hexagonal Cs2NaFeF6 (R-3m): calculated and measured properties

Volume
- calculated, r2SCAN: 17.17 Å³/atom
- calculated, r2SCAN+U: 17.2 Å³/atom
- experiment: 17.28 Å³/atom (diffraction)